Calculated properties

PET-MAD-S 1.6 (machine-learned potential) run on rock-salt RbBr in Fm-3m finished: volume per atom = 41.7 Å3/atom; vs observed: volume 40.65 Å³/atom (diffraction)
PBE+D3(BJ) run on In3GaP2Sb2 in Fmm2 finished: volume per atom = 28.8 Å3/atom
SevenNet-l3i5 (machine-learned potential) run on Al8AsP7 in P3m1 finished: volume per atom = 21.1 Å3/atom
PBEsol run on AlBNP in #8 finished: volume per atom = 11.8 Å3/atom